Calculated properties

revTPSS gives cubic K2ReBr6 [Fm-3m] (+2% biaxial strain in the (111) plane) (remark: not the ground state) a maximum local spin moment of 2.370 μB.
PBE+U predicts that Cr2Se3O9 [#176] has a maximum local spin moment of 2.920 μB.
DFT-PBEsol gives Fe4N [#166] (remark: doubtful) a maximum local spin moment of 2.468 μB. As measured, Fe4N (Pm-3m) has an ordered moment of 2 μB (for Fe, face-centre site next to N, approximate).
PBE+U predicts that In2SnV3O8 [#9] has a maximum local spin moment of 2.620 μB.
PBE+U gives BaCo3Ir4O12 [Im-3] a maximum local spin moment of 2.530 μB.
DFT (LDA) predicts that MnGeO3 [R3c] (-2.4% biaxial strain in the (0001) plane) has a maximum local spin moment of 4.665 μB. As measured, unstrained MnGeO3 (orthopyroxene (enstatite type), Pbca) has an ordered moment of 4.04 μB (for Mn, 4.2 K, second Mn sublattice, neutron diffraction).
rev-vdW-DF2 gives ZnFeSe2 [#115] (+1% [001] uniaxial strain) a maximum local spin moment of 2.833 μB, a strain energy of 0.119 meV per atom and a uniaxial stress (+ tensile, − compressive) of 0.216 GPa.
DFT-r2SCAN predicts that Sr2CuCrF10 [#2] has a maximum local spin moment of 2.550 μB.
DFT-PBE gives Mg2CrNi5B2 [P4/mbm] a maximum local spin moment of 2.730 μB.
DFT (LDA) predicts that TiVO3 [#161] has a maximum local spin moment of 1.337 μB.
DFT-PBE predicts that Ni4AlSi3 [#26] has a maximum local spin moment of 0.000 μB.
PBE+U predicts that MgMnFe4O8 [#216] has a maximum local spin moment of 4.470 μB.
HSEsol gives Gd2O3 [#115] a maximum local spin moment of 6.849 μB.
DFT-PBE predicts that CuSO4 [I-4] has a maximum local spin moment of 0.625 μB. In experiments on CuSO4 (Pnma), the ordered moment is 1 μB (powder, for Cu, neutron diffraction).
LDA+U predicts that Mn5SbO12 [#12] ((001) in-plane biaxial strain of +2.4%) has a maximum local spin moment of 3.468 μB.
DFT-r2SCAN gives Rb2Co4O7 [#12] a maximum local spin moment of 2.780 μB.
mBJ gives γ-HMnO2 a maximum local spin moment of 3.591 μB.
PBE+D3(BJ) predicts that CrBr2 [#136] has a maximum local spin moment of 3.690 μB.
DFT-PBE gives Na4Mn4PAs3 [#99] a maximum local spin moment of 3.276 μB.
AM05 predicts that Rb3CrBr6 [#139] has a maximum local spin moment of 2.895 μB.
PBE+U gives CaGdNi8B2 [#191] a maximum local spin moment of 6.890 μB.
DFT-r2SCAN gives Fe2Bi3O7 [Cc] a maximum local spin moment of 4.050 μB.
PBE+U gives LiCoOsO4 [P4122] a maximum local spin moment of 2.520 μB.
TPSS gives La2FeAlO6 [#123] (at 6 GPa) (remark: doubtful) a maximum local spin moment of 2.030 μB.
DFT-PBEsol predicts that Pb2MnS3 [C2/m] (+0.8% biaxial strain in the (100) plane) has a maximum local spin moment of 4.170 μB, a strain energy of 0.784 meV per atom and an avg. in-plane stress (+ = tension) of 0.715 GPa.
DFT (LDA) predicts that a sheet of MnBiSbTe4 has a maximum local spin moment of 4.037 μB.
DFT-PBE predicts that MgCd2CuO4 [#38] has a maximum local spin moment of 0.588 μB.
DFT (LDA) predicts that ordered MnS0.5Te0.5 [#8] has a maximum local spin moment of 3.331 μB.
HSE03 predicts that VNbO4 [#65] (magnetic ordering: ferromagnetic) has a maximum local spin moment of 1.475 μB.
DFT-PBE predicts that Lu4Mn13C4 [Cmmm] has a maximum local spin moment of 2.520 μB.
DFT-r2SCAN predicts that Mn2GaO4 [Fd-3m] has a maximum local spin moment of 4.210 μB.
DFT-PBE predicts that a sheet of MnBi2Te4 has a maximum local spin moment of 4.063 μB.